Computed values

We ran HSE06 hybrid DFT on SrZn2PbTe4 (P2/m) and found that its atomic volume is 29.6 Å³ per atom.
When monoclinic wolframite scandium niobate is calculated with r2SCAN meta-GGA, the Debye temperature derived from elastic moduli is 559.6 K.
Experiment gives ZrN (Fm-3m) a volume of 11.99 Å³/atom (diffraction). We ran HSE06 hybrid DFT on rock-salt ZrN (Fm-3m) and found that its atomic volume is 11.9 Å³ per atom.
We ran HLE16 on HfZrPdS6 (P1) (remark: doubtful) and found that its conduction-band effective mass is 0.83 m_e.